Calculated properties

1. LaPt4Pd (P6/mmm): PET-OMat-S (machine-learned potential) mean atomic volume 19 Å^3/atom
2. silver aluminate (Pna2₁): MACE-MPA-0 (machine-learned potential) mean atomic volume 13 Å^3/atom [observed: volume 12.73 Å³/atom (diffraction)]